{"formula": "Ag3Cu", "sg": "Pmm2", "xc": "SOGGA", "DOS near E_F (about ±0.2 eV) [states/eV per atom]": 0.303, "mean Fermi velocity ⟨v_F⟩ [10⁵ m/s]": 11.21}
{"formula": "PtPdSi4", "sg": "P4/mmm", "xc": "PBEsol", "lowest Γ-point phonon frequency excluding acoustic modes (imaginary reported as negative) [cm⁻¹]": 87.16}
{"formula": "MoPb3O6", "sg": "R-3", "xc": "HSE06", "ΔE_f [eV atom⁻¹]": -1.36}
{"formula": "Zn2Pb2Se3Te", "sg": "Pm", "xc": "HSE06", "calculated smallest valence-to-conduction band gap at the same k-point [eV]": 1.724}
{"formula": "Au2Al3", "sg": "P-3m1", "xc": "EAM (force field)", "single-crystal elastic constant C11 [GPa]": 53.15, "single-crystal elastic constant C12 [GPa]": 94.34, "single-crystal elastic constant C13 [GPa]": 61.31, "single-crystal elastic constant C33 [GPa]": 144.2, "single-crystal elastic constant C44 [GPa]": -4.58}
{"formula": "In5P4Sb", "sg": "I-4m2", "case": "-3% biaxial strain in the (001) plane, other dimensions held", "xc": "GFN1-xTB (tight binding)", "lowest Γ-point phonon frequency excluding acoustic modes (imaginary reported as negative) [cm⁻¹]": -41.92}
{"formula": "Mg5CaP4", "sg": "P-3m1", "case": "under biaxial strain of +1.6% in the (0001) plane", "xc": "r²SCAN", "mean atomic volume [Å³/atom]": 21.0}
{"formula": "InAl2Co5", "sg": "I4/mmm", "xc": "r2SCAN+SOC", "DOS near E_F (about ±0.4 eV) [states/eV per atom]": 0.482, "largest atomic spin magnetic moment [μB]": 2.166, "maximum absolute local orbital moment [μB]": 0.071}
{"formula": "aluminium nitride", "case": "+1% axial strain in the [0001] direction", "xc": "r²SCAN", "strain energy E_s [meV per atom]": 1.063, "uniaxial stress (+ tensile, − compressive) [GPa]": 3.530}
{"formula": "Sn2Ag", "sg": "Fm-3m", "case": "under biaxial strain of +1.6% in the (111) plane", "xc": "WC", "calculated E_gap [eV]": 0.00}
{"formula": "AlAuS2", "sg": "R-3m", "xc": "rev-vdW-DF2", "lowest Γ-point phonon frequency excluding acoustic modes (imaginary reported as negative) [cm⁻¹]": 85.17}
{"formula": "ScSb3Se4Te2", "sg": "Pm", "xc": "r2SCANh", "calculated E_gap [eV]": 1.02}
{"formula": "RhCdTlI6", "sg": "P312", "xc": "PBEsol", "lowest Γ-point phonon frequency excluding acoustic modes (imaginary reported as negative) [cm⁻¹]": 10.38}
{"formula": "YScAu2Ge2", "sg": "P3m1", "xc": "r²SCAN", "a-axis length [Å]": 4.374, "unit-cell parameter c [Å]": 7.157, "ρ [g/cm3]": 9.425, "average nearest-neighbor distance [Å]": 2.705}
{"formula": "SnHfS2Se2", "sg": "P3m1", "case": "on the lattice of SnPtS2Se2", "xc": "HISS", "calculated E_gap [eV]": 1.49}
{"formula": "YNbO4", "sg": "Cmc21", "case": "on the lattice of LaNbO4", "xc": "PBEsol", "lowest Γ-point phonon frequency excluding acoustic modes (imaginary reported as negative) [cm⁻¹]": -25.48, "relative permittivity ε_r (electronic contribution, averaged over directions)": 5.176, "isotropically averaged refractive index n(λ → ∞)": 2.275}
{"formula": "MoYRa2O6", "sg": "Fm-3m", "xc": "PBEsol", "calculated E_gap [eV]": 0.00}
{"formula": "Lu2Ge2O7", "sg": "C2/m", "xc": "mBEEF", "mean atomic volume [Å³/atom]": 13.6, "measured": "Lu2Ge2O7 (P41212): volume = 12.43 Å³/atom (diffraction)"}
{"formula": "Mg3RbKGeP4", "sg": "P2", "case": "+1.2% axial strain in the [001] direction", "xc": "PET-MAD-S 1.6+D3(BJ) (machine-learned potential)", "lowest Γ-point phonon frequency excluding acoustic modes (imaginary reported as negative) [cm⁻¹]": 62.26}
{"formula": "sulfur(VI) oxide", "sg": "P2_1/c", "xc": "rVV10", "lowest Γ-point phonon frequency excluding acoustic modes (imaginary reported as negative) [cm⁻¹]": 47.14}
{"formula": "Nb3Ta", "sg": "P4/nmm", "case": "fixed TaW3 cell", "xc": "r²SCAN", "average nearest-neighbor distance [Å]": 2.761, "mean radius of the first coordination shell around the niobium site [Å]": 2.853}
{"formula": "D022 Pd3Ta", "sg": "I4/mmm", "case": "+1.2% axial strain in the [100] direction", "xc": "PBEsol", "lowest Γ-point phonon frequency excluding acoustic modes (imaginary reported as negative) [cm⁻¹]": 127.8}
{"formula": "MgLu2Al7", "sg": "P-4m2", "xc": "PBEsol", "ΔE_f [eV atom⁻¹]": -0.14}
{"formula": "FeCo4Pd", "sg": "P3m1", "xc": "r²SCAN", "lowest Γ-point phonon frequency excluding acoustic modes (imaginary reported as negative) [cm⁻¹]": -60.32}
{"formula": "MnFeAgAl3", "sg": "I4/mmm", "xc": "PBEsol", "DOS near E_F (about ±0.4 eV) [states/eV per atom]": 0.715, "spin polarization near E_F [%]": -57.13, "Hill shear modulus [GPa]": 53.58, "VRH-averaged elastic modulus E [GPa]": 142.6, "largest normal-mode wavenumber at the simulation cell's Brillouin-zone center [cm⁻¹]": 383.9, "largest atomic spin magnetic moment [μB]": 1.875}
{"formula": "MoZnN2", "sg": "P6_3/mmc", "case": "under biaxial strain of +0.75% in the (10-10) plane", "xc": "HSE12s", "calculated E_gap [eV]": 0.85}
{"formula": "HgSbAs", "sg": "P3m1", "xc": "rev-vdW-DF2", "compression modulus [GPa]": 24}
{"formula": "InZn2Y3", "sg": "P4/mmm", "xc": "r²SCAN", "mean atomic volume [Å³/atom]": 23.9}
{"formula": "Mo2TiTaSi4", "sg": "Pm", "xc": "LDA+SOC", "remark": "doubtful: it includes the strain energy of another functional's geometry", "ΔE_f [eV atom⁻¹]": -0.49}
{"formula": "RhPSe", "sg": "P2_13", "xc": "HSE06", "calculated E_gap [eV]": 1.89}
{"formula": "Zn2CdS3", "sg": "I-4m2", "case": "+2.25% biaxial strain parallel to (001), zero out-of-plane strain", "xc": "Stillinger-Weber (force field)", "strain energy E_s [meV per atom]": 11.74, "mean in-plane normal stress in the tension-positive convention [GPa]": 3.741}
{"formula": "Hf2MgC", "sg": "R-3m", "xc": "PBEsol", "intrinsic resistivity at 300 K [μΩ·cm]": 25.5}